Computed values

compound & symmetry & case & experiment & theory & average volume per atom [Å³ per atom] \\
\hline
BaMgGe & P4/nmm & - & volume 28.42 Å³/atom (diffraction) & DFT-PBEsol & 27.8 \\
ScZr$_3$N & Pm$\bar{3}$m & - & - & LAK & 19.8 \\
Rb2Sb2STe3 & P1 & - & - & PET-OMAD-S (machine-learned potential) & 38.4 \\
BeO & P42/mnm & +3% biaxial strain in the (110) plane & unstrained BeO (P42/mnm): volume 6.97 Å³/atom (diffraction) & r2SCAN+D3(BJ) & 7.4 \\
Pb$_2$IrRhN$_2$ & Pmmm & - & - & PET-OMat-S (machine-learned potential) & 19.0 \\
Pd$_7$Tl & I4/mmm & - & - & DFT-PBEsol & 15.3 \\
CoNiTe4 & P2/m & - & - & rVV10 & 24.0 \\
Na2Ga2SSe3 & C2 & - & - & SevenNet-0 (machine-learned potential) & 26.3 \\
B2NP & I-42d & -2.4% biaxial strain in the (001) plane & - & SevenNet-l3i5 (machine-learned potential) & 8.3 \\
Sr4Te2BrCl3 & Cm & - & - & optB88-vdW & 32.9 \\
B$_2$Al$_2$NAsP$_2$ & C2 & - & - & DFT (LDA) & 13.3 \\
AgInSnTe$_4$ & I$\bar{4}$ & - & - & hybrid DFT (HSE06) & 35.2 \\
YScAg$_2$ & Fm$\bar{3}$m & - & - & vdW-DF3-opt2 & 21.6 \\
Sr$_2$Mg$_2$SiGe & P4mm & - & - & hybrid DFT (HSE06) & 26.1 \\
MnCo$_2$Pd & P4mm & P = 6 GPa & - & r2SCAN+rVV10 & 12.2 \\
ZrPt2S4Se2 & Cm & - & - & r2SCAN+rVV10 & 21.6 \\
Zn2Y & Fd-3m & - & - & mBEEF & 19.1 \\
AuCuSc$_2$Te$_4$ & I$\bar{4}$2m & - & - & HISS & 31.8 \\
Cd$_4$HgSe$_5$ & R3m & - & - & vdW-DF3-opt1 & 28.7 \\
YAgTe2 & P-421m & - & - & SCAN+rVV10 & 29.2 \\
SbTe$_5$ & P2/m & - & - & r2SCAN-L & 33.6 \\
Ba$_2$SrIn$_2$As$_2$P$_2$ & Cm & - & - & DFT (r2SCAN) & 29.4 \\
TaTi3C4 & Cmmm & - & - & PET-OMat-S (machine-learned potential) & 10.5 \\
LiZrPtGa & F$\bar{4}$3m & +4.5% isotropic strain within the (001) plane & - & DFT (r2SCAN) & 16.3 \\